First-principles data

Crystal; Space group; System; Method; Result; experimental value
BaSrHfSnO₆; Pmmm, No. 47; +1.6% uniaxial deformation along [010], cell otherwise fixed; DFT (LDA); conduction-band effective mass 0.34 m0; -
Ge2Si; Imm2; -; PET-MAD-S 1.6 (machine-learned potential); V/N 21.9 Å3/atom; -
molybdomenite (lead selenite); -; -; rVV10; "lattice parameter along the a axis 4.535 Å; unit-cell parameter b 5.611 Å; c 6.698 Å; volumetric mass density 6.800 g/cm³; ⟨dNN⟩ 1.905 Å; lattice parameter β (conventional cell) 106.7 deg"; a = 4.544, b = 5.514, c = 6.634 Å (single crystal, single-crystal X-ray diffraction, on the paper's own axes), density = 7 g/cm³ (monoclinic, 298 K)
Ga₂AsP; Cm, No. 8; ε_[001] = -2%, uniaxial; DFT-PBEsol; V/N 21.0 Å3/atom; -